First-principles data

LuSeF in #166 was studied in PBEsol, where its density equals 7.707 g/cm³, its mean distance to the nearest neighbour equals 2.533 Å, its lattice constant a equals 3.946 Å, its lattice constant c equals 26.16 Å and its mean distance from the Se site to its 4 nearest neighbours equals 2.771 Å.
Al2WMo in C2/m was studied in rSCAN, where its volume equals 15.1 Å³ per atom.
Within LDA, hafnium zirconium oxide (HfZrO$_4$) in #115 (uniaxial strain ε = +1.6% along [110]) is found to have an energy relative to the unstrained cell of 3.819 meV/atom and a uniaxial stress, positive in tension of 7.502 GPa.
Experiment gives Ga0.5In0.5As (alloy, F-43m) a band gap of 0.72 eV (polycrystal, 300 K, direct, n = 5e16 to 2.5e18 cm-3, photoconductivity). CuAu-type InGaAs$_2$ was studied in HSEsol, where its calculated band gap equals 0.28 eV.
K$_2$PbSiO$_4$ in #47 was studied in PBE+D3(BJ), where its formation energy equals -1.35 eV per atom.
Experiment gives NiAl (Pm-3m) a volume of 11.96 Å³/atom (diffraction). B2 NiAl in Pm-3m was studied in PBEsol, where its volume equals 11.7 Å³ per atom.
ZnMn4O8 in R-3m was studied in WC, where its formation energy equals -1.79 eV per atom.
Within PBEsol, tin silicide (SnSi$_3$) in #160 is found to have a volume of 23.3 Å³ per atom.